Within DFT (PBE), the (0001) surface of β-Ge3N4 [P63/m] (4.6 Å film) is found to have a calculated E_gap of 0.45 eV.
cubic lanthanum aluminum oxide was studied in DFT (LDA), where its calculated E_gap equals 3.16 eV. Experimentally, LaAlO3 (perovskite, R-3c) has a band gap of 5.6 eV.
The (010) surface of SrSO3 [P21/m] (15.7 Å film) was studied in HSE06@PBE, where its calculated E_gap equals 5.49 eV.
Within DFT (r2SCAN), the (10-10) SnAuY surface [P63mc, #186] (film thickness 16.3 Å) is found to have a calculated E_gap of 0.00 eV.
Within r2SCAN+rVV10, the (001) surface of B20 PtAl [P213] (7.4 Å film) is found to have a calculated E_gap of 0.00 eV. When bulk PtAl (cubic chiral B20 (FeSi type), P213) is measured, the band gap is 0 eV (metallic, no gap).
PtK2S2 [Immm, #71] was studied in HSE06@PBE, where its calculated E_gap equals 2.42 eV.
the (1 1 0) CdZnO2 surface [P4/mmm, #123] (film thickness 9.0 Å) was studied in DFT (PBEsol), where its calculated E_gap equals 0.00 eV.
Within DFT (PBEsol), the (0001) NiFe2 surface [P-3m1, #164] (film thickness 4.8 Å) is found to have a calculated E_gap of 0.00 eV.
Within hybrid DFT (HSE06), a two-dimensional structure of gray arsenic (1 layer thick) is found to have a calculated E_gap of 2.19 eV. In experiments on bulk As (grey amorphous), the band gap is 1.2 eV (300 K).
Within DFT (PBE), the (11-20) Zn2SSe surface [P3m1, #156] (film thickness 5.9 Å) is found to have a calculated E_gap of 2.45 eV.
Within HSE06@PBE, the (1 1 0) thortveitite-type cadmium diarsenate surface (film thickness 5.5 Å) is found to have a calculated E_gap of 3.83 eV.
SnSi3 [R3m, #160] was studied in HSE06@PBE, where its calculated E_gap equals 0.69 eV.
Nb3Ga3N8 [P-6, #174] was studied in HSE06@PBE, where its calculated E_gap equals 1.99 eV.
WSn3S4Se4 [P-6m2, #187] was studied in hybrid DFT (HSE06), where its calculated E_gap equals 0.00 eV.
A two-dimensional structure of Bi2Sb2Se3Te3 [Cm, #8] (1 layer thick) was studied in HSE06@PBE, where its calculated E_gap equals 1.21 eV.
the (0 1 0) Al2InSb3 surface [Imm2, #44] (film thickness 13.5 Å) was studied in HSE06@PBE, where its calculated E_gap equals 1.19 eV.
Within PW91, TaTiSi2 [Immm, #71] is found to have a calculated E_gap of 0.00 eV.
A two-dimensional structure of In4TeSeS2 [Pm, #6] (1 layer thick) was studied in HSE06@PBE, where its calculated E_gap equals 2.05 eV.
The (11-20) surface of InGaNAs [R3m] (5.6 Å film) was studied in DFT (PBE), where its calculated E_gap equals 0.16 eV.
Within DFT (PBEsol), the (11-20) surface of RbGdSe2 [R-3m] (4.2 Å film) is found to have a calculated E_gap of 1.83 eV.
cubic tricesium hexafluoroaluminate was studied in DFT (LDA), where its calculated E_gap equals 6.19 eV.
Within DFT (PBE), a two-dimensional structure of Mo4TeSe7 is found to have a calculated E_gap of 1.38 eV.
A (10-10) slab of Al6C3SeS2 (film thickness ca. 10 Å, Miller–Bravais indices {11-20} in the underlying hexagonal lattice) was studied in HSE06@PBE, where its calculated E_gap equals 2.42 eV.
Within hybrid DFT (HSE06), a sheet of BiSbSe3 [R3m] (2 layers) is found to have a calculated E_gap of 0.69 eV.